Formula  Space group  System  Theory  Remark  Calculated Eg^dir [eV]  experiment
SnGeO4  Cmmm  -  GW (G₀W₀@PBE)  -  2.570  -
ZnGaAlO4  Imma  -  HSE06@PBE  -  5.074  -
SnSiO4  Ima2  -  HSE06@PBE  -  4.317  -
YScGaN3  P3m1  ε_[11-20] = +2%, uniaxial  GW (G₀W₀@PBE)  -  2.607  -
CsAgF2  P4/mmm  -  PBE  -  1.895  -
cubic CsO4Cl  -  -  HSE06@PBE  -  7.222  -
BaSrF2Cl2  Imma  ε_[001] = +0.75%, uniaxial  HSE06@PBE  -  7.092  -
CaZnPF  P-6m2  at a pressure of 6 GPa  PBE0@PBE  -  3.870  -
ScInN2  R-3m  -  LDA  -  2.563  -
Sn2GeSi3N8  C2  -  PBE  -  1.831  -
Al5P3As2  R3m  -1% uniaxial strain along [0001]  PBE  -  2.090  -
LuYAl2O6  R32  -  HSE06@PBE  -  7.341  -
GeSi3O8  C2  at a pressure of 12 GPa  PBEsol  -  4.691  -
rutile MgF2  -  -1.5% biaxial strain parallel to (001)  LDA  -  7.165  unstrained MgF2 (P42/mnm): optical gap = 11.8 eV (single crystal, approximate one-photon absorption edge)
wurtzite GaAs  P6_3mc  -  B3LYP  -  1.660  GaAs (sphalerite, F-43m): band gap = 1.42 eV (298 K)
Sr2AlNbO6  P4/mmm  lattice fixed to that of Sr2ScNbO6  LDA  -  1.264  -
3R-MoSSe  R3m  at a pressure of 3 GPa  GFN1-xTB (tight binding)  doubtful: it relaxed to a cell whose proportions differ from the given one's by over 8%  1.453  -
C  Fd-3m  +3% biaxial strain in the (001) plane, other dimensions held  r²SCAN+D3(BJ)-ATM  -  5.199  unstrained C (diamond, Fd-3m): smallest direct gap = 7.02 eV (single crystal, 295 K, reflectance)
MgZnTe2  P-4m2  -  GW (G₀W₀@PBEsol)  -  2.375  -
orthorhombic CaHfO3  Pnma  +1% biaxial strain parallel to (100)  HSE06@PBE  -  6.428  -
In3GaSe4  P3m1  ε_[0001] = +1%, uniaxial  r²SCAN+D3(BJ)  -  0.808  -
GaP  R-3m  (11-20) plane strained biaxially by +1%, remaining dimensions unchanged  PBEsol  -  1.097  unstrained GaP (zincblende, F-43m): smallest direct gap = 2.78 eV (300 K)
SnCO4  I-4  -2.4% biaxial strain parallel to (001)  r2SCAN  -  3.813  -
Ba2SeS  P4/mmm  +1.2% biaxial strain parallel to (001)  B3PW91  -  3.370  -
Ba2HgZnO4  P4/mmm  (001) plane strained biaxially by +2%, remaining dimensions unchanged  HSEsol  -  2.655  -
CdMgGa4O8  F-43m  -  PBE+D3  -  2.378  -
ilmenite-type MgGeO3  R-3  +0.75% uniaxial strain along [11-20]  HSE06@PBE  -  6.073  unstrained MgGeO3 (Pbca): optical gap = 5.68 eV (polycrystal, 295 K, diffuse reflectance)
alpha-quartz GeO2  P3_121  -  HSE06@PBE  -  5.312  band gap = 6.6 eV (hexagonal, quartz type)
GeSi4  R-3m  (0001) plane strained biaxially by -1.5%, remaining dimensions unchanged  PBEsol  -  1.347  -
SrBiO2Br  Cmcm  -  HSE06  -  4.582  -
Ca2TiSnO6  I4/m  -  r2SCAN  -  3.631  -
ZnCdSnO3  P4mm  -  HSE06  -  1.391  -